First-principles data

* Bi$_4$SiSe$_8$ [F$\bar{4}$3m]: MS-B86bl enthalpy of formation -0.29 eV/atom
* PbGe3O8 [C2/m]: HSE06@PBE calculated band gap E$_g$ 2.08 eV
* TiS$_2$ [C2/m]: r2SCAN+D3(BJ) calculated band gap E$_g$ 0.56 eV; vs experiment: TiS2 (CdI2 type, P-3m1): band gap 0.3 eV (single crystal)
* CaTcF6 [R-3], -2% biaxial strain in the (0001) plane: PBEsol ε$_⊥$ (normal to the (0001) plane) 3.095 %
* Lu$_2$TiNbO$_7$ [Cm]: SCAN maximum spin magnetic moment on a single atom 0.462 μ_B
* ordered Cd$_{0.25}$Hg$_{0.5}$Zn$_{0.25}$Te [R3m]: vdW-DF2 (remark: without LO-TO splitting) ω$_{max}$(Γ) 151 cm⁻¹
* ordered Mg$_{0.2}$Zn$_{0.8}$O [Immm], biaxial ε$_∥$ = -1%, (001) plane: HSE06 calculated band gap E$_g$ 3.11 eV; vs experiment: Mg0.2Zn0.8O (wurtzite, P63mc): band gap 3.58 eV (film, 300 K, UV-Vis transmittance and reflectance)
* C$_{11}$H$_{20}$As$_2$O$_3$ [P1]: DD-r2SCANH calculated smallest valence-to-conduction band gap at the same k-point 6.018 eV
* Ti$_2$RuNi$_2$Al$_5$ [P4/mmm]: r2SCAN+rVV10 DOS within ~0.2 eV of E$_F$ 0.583 states/eV per atom
* CrHfPt$_6$ [P4/mmm]: PBEsol volumetric mass density 19.14 g/cc, ⟨d$_{NN}$⟩ 2.760 Å, lattice parameter along the a axis 3.932 Å, c-axis lattice parameter 7.860 Å, avg. NN distance at the Hf site (12 neighbors) 2.798 Å
* Hf$_4$FeIr$_3$ [I4/mmm]: PBEsol (remark: doubtful) Poisson's ratio (Voigt–Reuss–Hill average) 0.435, longitudinal sound velocity v$_l$ (polycrystalline) 3.620 km s⁻¹, shear sound speed (polycrystalline) 1.225 km s⁻¹, Θ$_D$ (elastic) 162.2 K
* Ni2In-type SrF2 [P63/mmc]: PBEsol atomic volume 13.9 Å³ per atom; vs experiment: SrF2 (Fm-3m): volume 15.54 Å³/atom (diffraction)
* CaFeO2 [P4/mmm]: PBEsol net magnetization 0.70 μ_B/atom
* TiSn4C5 [P3m1]: PBEsol (remark: doubtful) m$_e$* 0.74 m0
* SrCa$_4$MgS$_6$ [C2/m]: MS-PBEl threshold energy for strong absorption (10 per micrometer) 3.965 eV, reflectance R at λ = 589 nm 15.34 %, 589 nm refractive index 2.288, extinction coefficient k at 589 nm 0.000, 193 nm refractive index 2.628, extinction coefficient k at 193 nm 1.326
* Pb$_3$SiO$_5$ [I4/mcm]: MACE-MPA-0 (machine-learned potential) enthalpy of formation -1.75 eV/atom
* C$_4$H$_{12}$F$_4$O$_2$Se$_2$Sn$_2$ [P$\bar{1}$], under uniaxial strain of +2.4% in the [100] direction: HSE06+D3 (remark: doubtful: the cell may not be fully relaxed) harmonic mean of the directional hole effective masses 2.276 m0, E$_{strained}$ − E$_{unstrained}$ 0.018 meV/atom, σ (uniaxial, tension positive) 0.218 GPa
* NbFeAs [P$\bar{6}$2m]: SevenNet-0 (machine-learned potential) (remark: not the ground state) lowest optical phonon frequency at Γ (imaginary shown as negative) 74.97 cm⁻¹
* HgMg2Sc [No. 139]: PBEsol enthalpy of formation -0.28 eV/atom
* Cd2FeHgTe4 [Pmm2], +0.75% uniaxial strain along [010]: HSE06 maximum spin magnetic moment on a single atom 3.635 μ_B, E$_{strained}$ − E$_{unstrained}$ 0.253 meV/atom, σ (uniaxial, tension positive) 0.321 GPa
* ordered Zr$_{0.5}$Ti$_{0.5}$S [Pmma]: vdW-DF3-opt2 enthalpy of formation -1.69 eV/atom
* InGa2TeSe2 [P3m1], +1% biaxial strain in the (0001) plane: HSE06+D3 calculated band gap E$_g$ 0.79 eV
* CaZn [Pm$\bar{3}$m]: PBEsol+D3(BJ) elastic stiffness constant C$_{44}$ 39.21 GPa, Poisson's ratio (Voigt–Reuss–Hill average) 0.238, longitudinal sound velocity v$_l$ (polycrystalline) 4.478 km s⁻¹, shear sound speed (polycrystalline) 2.627 km s⁻¹, Θ$_D$ (elastic) 308.4 K
* Rb2NaMnH6 [P-3m1]: r²SCAN net magnetization 0.20 μ_B/atom
* Mg2CuAlTe4 [I-42m]: vdW-DF3-opt2 calculated smallest valence-to-conduction band gap at the same k-point 1.401 eV
* Co3Cu5 [Pmm2]: r²SCAN net magnetization 0.68 μ_B/atom
* Zr$_2$FeIr [P4/mmm]: MACE-MPA-0 (machine-learned potential) (remark: without LO-TO splitting) ω$_{max}$(Γ) 190 cm⁻¹
* Sc$_2$HfPd [P4/mmm]: HSE06 enthalpy of formation -0.47 eV/atom
* La3LuCo4Sn2 [Amm2]: PET-OMat-S (machine-learned potential) (remark: without LO-TO splitting) ω$_{max}$(Γ) 247 cm⁻¹
* SrCuSF [P4/nmm]: HSE06 atomic volume 17.1 Å³ per atom; vs experiment: volume 16.94 Å³/atom (diffraction)
* ZrSi3S8 [C2/m]: r2SCAN+D3(BJ) energy difference ΔE with respect to the P$\bar{3}$m1 ordered configuration 0.671 meV/atom
* cubic GeTe, at 8 GPa: PBEsol atomic volume 22.8 Å³ per atom; vs experiment: GeTe (Fm-3m) at ambient pressure: volume 26.81 Å³/atom (diffraction)